When LaPtNi in #74 is calculated with DFT-PBEsol, the bulk resistivity at room temperature is 29 uOhm cm.
We ran DFT-r2SCAN on ordered MoGe₀.₅Si₁.₅ in #129 and found that its bulk resistivity at room temperature is 18 uOhm cm.
When Ta₅Mo in #65 is calculated with DFT-PBEsol, the bulk resistivity at room temperature is 16 uOhm cm.
When MgRu₂Ge₂ in #139 is calculated with DFT-r2SCAN, the bulk resistivity at room temperature is 26 uOhm cm.
We ran DFT-PBEsol on TaRh₂Al₃ in #99 and found that its bulk resistivity at room temperature is 56 uOhm cm.
We ran DFT-PBEsol on body-centered cubic K (+1% biaxial strain in the (001) plane) and found that its bulk resistivity at room temperature is 6 uOhm cm. In the lab, unstrained K (Im-3m) shows a resistivity of 6.8 μΩ cm (293 K).
We ran DFT-PBEsol on Mg₃PtPd₂ in #123 and found that its bulk resistivity at room temperature is 3 uOhm cm.
When MgScCu₄ in #216 is calculated with DFT-PBEsol, the bulk resistivity at room temperature is 14 uOhm cm.
When NbW in Fd-3m is calculated with DFT-PBEsol, the bulk resistivity at room temperature is 5 uOhm cm.
When CaLuSe₂ in #166 is calculated with DFT-PBEsol, the bulk resistivity at room temperature is 22 uOhm cm.
We ran DFT-PBEsol on SrAlSi in I41md (on the lattice of SrGaSi) and found that its bulk resistivity at room temperature is 69 uOhm cm.
When trigonal BaSi2 in P-3m1 (-2.4% uniaxial strain along [11-20]) is calculated with DFT-PBEsol, the bulk resistivity at room temperature is 27 uOhm cm.
We ran DFT-r2SCAN on HfNbPd in #129 and found that its bulk resistivity at room temperature is 25 uOhm cm.
We ran DFT-PBEsol on LaYCu₂ in #38 (on the lattice of LaYPd2) and found that its bulk resistivity at room temperature is 65 uOhm cm.
When PtNi₅Sn₂ in #139 is calculated with DFT-PBEsol (remark: doubtful), the bulk resistivity at room temperature is 34 uOhm cm.
We ran DFT-PBEsol on Nb2V2CN3 in P3m1 and found that its bulk resistivity at room temperature is 49 uOhm cm.
When Ta2RuAl3 in R-3m is calculated with DFT-r2SCAN, the bulk resistivity at room temperature is 52 uOhm cm.
We ran DFT-r2SCAN on Lu₂S in #186 and found that its bulk resistivity at room temperature is 130 uOhm cm.
When AlB2-type TiB₂ is calculated with DFT-PBEsol, the bulk resistivity at room temperature is 6 uOhm cm. In experiments on it, the resistivity is 6.6 μΩ cm (single crystal, 298 K, four-point ac impedance).
When Sr₂RuAgN in #123 is calculated with DFT-PBEsol (remark: doubtful), the bulk resistivity at room temperature is 11 uOhm cm.
When MgZrCuAg in #216 (on the lattice of MgZrAuAg) is calculated with DFT-PBEsol, the bulk resistivity at room temperature is 23 uOhm cm.
When Hf₄Ga₂CN in #164 (on the lattice of Ti4Ga2CN) is calculated with DFT-PBEsol, the bulk resistivity at room temperature is 18 uOhm cm.
We ran DFT-PBEsol on VB in #141 and found that its bulk resistivity at room temperature is 12 uOhm cm. In the lab, VB (Cmcm) shows a resistivity of 35 μΩ cm (approximate).
We ran DFT-PBEsol on BaInZn₂Ge in #44 and found that its bulk resistivity at room temperature is 27 uOhm cm.
When ZrAlN₂ in #141 is calculated with DFT-PBEsol, the bulk resistivity at room temperature is 20 uOhm cm.
We ran DFT-PBEsol on HfTiNbC₃ in #107 and found that its bulk resistivity at room temperature is 19 uOhm cm.
We ran DFT-PBEsol on TaWC in #8 and found that its bulk resistivity at room temperature is 33 uOhm cm.
When BaPdNiSi in #160 is calculated with DFT-PBEsol, the bulk resistivity at room temperature is 18 uOhm cm.
We ran DFT-r2SCAN on CaCuSiGe₂ in #107 and found that its bulk resistivity at room temperature is 18 uOhm cm.
When TaPd₂Ga in #123 is calculated with DFT-PBEsol, the bulk resistivity at room temperature is 17 uOhm cm.
We ran DFT-PBEsol on W2VC2Si in Cm and found that its bulk resistivity at room temperature is 83 uOhm cm.
When PdGeTe in #31 is calculated with DFT-PBEsol, the bulk resistivity at room temperature is 32 uOhm cm.